MACE-MPA-0 (machine-learned potential) predicts that Zr₂HfB₆ (P6/mmm) has a bulk modulus of 254 GPa. HSE06 gives Pb₅S₃Se₂ (Immm) (remark: doubtful) a hole mass (harmonic mean over directions) of 0.123 m_e. GW (G₀W₀@r²SCAN) predicts that MgCa₂O₃ (P3̄m1) has a calculated smallest direct gap of 6.630 eV. PBEsol gives Zn₃AgZr₄ (P4/mmm) (remark: without LO-TO splitting) a top optical phonon of 188 cm⁻¹. r²SCAN+SOC predicts that Ru₂Ti₂CN (Imm2) has a density of states within about 0.2 eV of the Fermi level of 0.575 states/eV per atom. DD-RSH-CAM predicts that ScLuTe₂BrCl (Pmm2) has a calculated band gap of 1.71 eV. r²SCAN predicts that Zn₃MgO₄ (P3m1) ([0001] axis strained uniaxially by +0.75%) has a lattice constant a of 3.242 Å, a lattice constant c of 10.45 Å, a density of 4.968 g/cm³, a mean distance to the nearest neighbour of 1.974 Å, a shortest distance from Mg to its first shell of neighbours of 1.962 Å and a longest distance from Mg to its first shell of neighbours of 1.980 Å. MACE-MPA-0 (machine-learned potential) gives Cd₄Hg₂SeTe₅ (P3m1) an energy of formation of -0.40 eV per atom. PET-OMat-S (machine-learned potential) predicts that magnesium aluminum oxide spinel (Fd3̄m) ([111] axis strained uniaxially by -1.5%) has a volume of 9.7 Å³ per atom. As measured, unstrained MgAl2O4 (Fd-3m) has a volume of 9.42 Å³/atom (diffraction). PBEsol gives Cs2Li4BrCl5 (I-42m) an energy of formation of -1.87 eV per atom. EAM (force field) predicts that Cu₅Ag (P4/mmm) ([110] axis strained uniaxially by -1.5%) has a volume of 12.8 Å³ per atom. PBEsol predicts that GaKC₂O₆ (R3̄) has a static permittivity of 7.2.